formula, space group, system, method, remark, mean atomic volume [Å3/atom], experiment
Ga2ZnSiP4, I-42m, -, r²SCAN, -, 20, -
intermetallic BaPtGaSn2, Imm2, -, HSE, -, 25, -
TiNiSi4, R-3m, +0.75% uniaxial strain along [11-20], DFT-LDA, -, 14, -
thortveitite-type lutetium pyrosilicate, -, -, MACE-MPA-0 (machine-learned potential), -, 13, "volume 12.51 Å³/atom (293 K, diffraction)"
W3TeSe8, R-3m, -, r2SCAN+rVV10, -, 23, -
Ti2PtPd3, Pmm2, -, optB88-vdW, doubtful: it relaxed to a cell whose proportions differ from the given one's by over 8%, 15, -
Cu2AlGaSe4 (copper aluminum gallium selenide), I-4, -, PBEsol+U, -, 21, -
KNi2Se2 (potassium nickel selenide), I4/mmm, -, rev-vdW-DF2, -, 20, "volume 20.49 Å³/atom (300 K, diffraction)"
Ti2La2SiO9, C2/m, -, HSE, -, 12, volume 12.42 Å³/atom (diffraction)
CsRbSn2O3 (cesium rubidium tin oxide), R-3m, ε_biax = -0.8% in the (10-10) plane, r²SCAN, -, 25, -
In4P2AsSb, P3m1, -, PET-OMat-S (machine-learned potential), -, 30, -
SnCdCu2SSe3, Cm, +3% [010] uniaxial strain, DFT-LDA, -, 23, -
Pd2Te, P63/mmc, -, MACE-MPA-0 (machine-learned potential), -, 20, -
intermetallic W2Co, Fmmm, -, DFT-LDA, -, 13, -
intermetallic HfFe4Au, F-43m, -, GGA-PBEsol, -, 13, -
Sn3Si7 (tin silicide), R3m, -, MACE-MPA-0 (machine-learned potential), -, 25, -
NaAgAlF6 (sodium silver aluminum fluoride), C2, -, GGA-PBEsol, -, 13, -
intermetallic GaSn, P-6m2, -, r²SCAN, -, 23, -
La3P2Te, Immm, -, MACE-MPA-0 (machine-learned potential), -, 30, -
Ga2InBAs4, Cm, -, HSE, -, 22, -
Sc2InAlN4 (scandium indium aluminum nitride), P4mm, ε_biax = +0.75% in the (001) plane, GGA-PBEsol, -, 11, -
intermetallic La4AuGa, P4/mmm, -, r²SCAN, -, 30, -
Sc3LuO6 (scandium lutetium oxide), P3m1, -, MACE-MPA-0 (machine-learned potential), -, 12, -
GaAgP2Se5S, P1, -, PBEsol+D3(BJ), -, 21, -
intermetallic CrNi2Ag, P4/mmm, -, r²SCAN, -, 12, -
In2Sc4AsTe, Cmmm, -, PET-OMat-S (machine-learned potential), -, 24, -
rubidium hydrosulfide, Cmcm, ε_biax = +1% in the (001) plane, r²SCAN, -, 26, -
monoclinic lithium manganese(III) oxide, C2/m, -, HSE, not the ground state, 9, LiMnO2 (Pmmn): volume 9.26 Å³/atom (diffraction)
YNbO4, I41/amd, -, GGA-PBEsol, -, 14, YNbO4 (C2/c): volume 12.36 Å³/atom (diffraction)
SrZnCdF6 (strontium zinc cadmium fluoride), P312, ε_biax = -1% in the (0001) plane, GGA-PBEsol, -, 15, -
Al2PAsO8, Cmmm, -, HSE, -, 8, -
intermetallic LaPtIn3, I4mm, ε_biax = -1% in the (001) plane, r2SCAN+D3(BJ)-ATM+SOC, -, 24, -